Calculated properties

Cu2MnAl Heusler alloy in Fm-3m by PBE0 => spin moment per Mn atom 4.14 μ_B [measured: ordered moment 4 μB (Heusler, for Mn)]
tetragonal ZnIn2Te4 in I-4 by BLYP => calculated VBM–CBM gap 0.7 eV [measured: band gap 1.4 eV (indirect, photoconductivity)]
trigonal MgBr2 in P-3m1 by HSEsol => calculated VBM–CBM gap 5.7 eV [measured: band gap 8.2 eV]
Cr2AlC MAX phase by OFR2 => spin moment per Cr atom 0.88 μ_B, spin moment per C atom 0.04 μ_B
CaCu5-type LaNi5 by r2SCAN+D4 => rigidity modulus μ of the isotropic aggregate 64.2 GPa, orientation-averaged Young's modulus 169 GPa, isotropic Poisson's ratio 0.313, elastic tensor component C11 221 GPa, elastic tensor component C12 117 GPa, elastic tensor component C13 98.8 GPa [measured: shear modulus 59.2 GPa (ultrasound), Young's modulus 162.8 GPa (0 K, resonant ultrasound), Poisson's ratio 0.31 (ultrasound), C11 190 GPa (hexagonal), C12 96.9 GPa (hexagonal), C13 84.8 GPa (hexagonal)]
trigonal Na2SO3 in P-3 by DFT-HSE06 => E_f -1.7 eV/atom [measured: formation enthalpy -1100.8 kJ/mol (298 K)]
filled skutterudite LaRu4P12 by r2SCAN+D3 => cell parameter a 8.046 Å [measured: a = 8.06 Å (filled skutterudite)]
hexagonal Ni2Mo3O8 in P63mc by optB86b-vdW => cell parameter a 5.738 Å, c 9.880 Å [measured: a = 5.747, c = 9.863 Å (15 K, neutron powder diffraction)]
CdCl2-type MnCl2 by vdW-DF2 => average volume per atom 24 Å3/atom
chalcopyrite CuGaS2 in I-42d by vdW-DF2 (remark: without LO-TO splitting) => ω_max(Γ) 306 cm-1 [measured: highest zone-centre phonon 372 cm⁻¹ (chalcopyrite, Raman spectroscopy)]
cubic CeAl2 in Fd-3m by BEEF-vdW => cell parameter a 7.992 Å [measured: a = 8.064 Å (C15 Cu2Mg type)]
rock-salt YN by PBE+D3 => cell parameter a 4.869 Å [measured: a = 4.894 Å (diffraction)]